According to r2SCAN+rVV10, orthorhombic In2Ge3Sb2 (space group Imm2) has a volume of 29.2 Å³/atom.
According to r2SCAN+U+rVV10, monoclinic SnVF4 (space group P21/c) has a volume of 14.2 Å³/atom.
According to r2SCAN meta-GGA, V2O5 (space group Pnma) has a volume of 12.9 Å³/atom. Experimentally, V2O5 (Pmmn) has a volume of 12.80 Å³/atom (292 K, diffraction).
At the r2SCAN+rVV10 level, triclinic HC(NH2)2FeS2 (space group P-1) shows a volume of 12.2 Å³/atom.
At the r2SCAN meta-GGA level, orthorhombic CaMnTiN3 (space group Imm2) shows a volume of 11.6 Å³/atom.
According to r2SCAN meta-GGA, orthorhombic BaTi4Cu2 (space group Cmmm) has a volume of 22.1 Å³/atom.
At the r2SCAN meta-GGA level, Ga3WN5 (space group Pc) shows a volume of 11.4 Å³/atom.
At the r2SCAN meta-GGA level, tetragonal CuMn2Te2 (space group P4mm) shows a volume of 22.3 Å³/atom.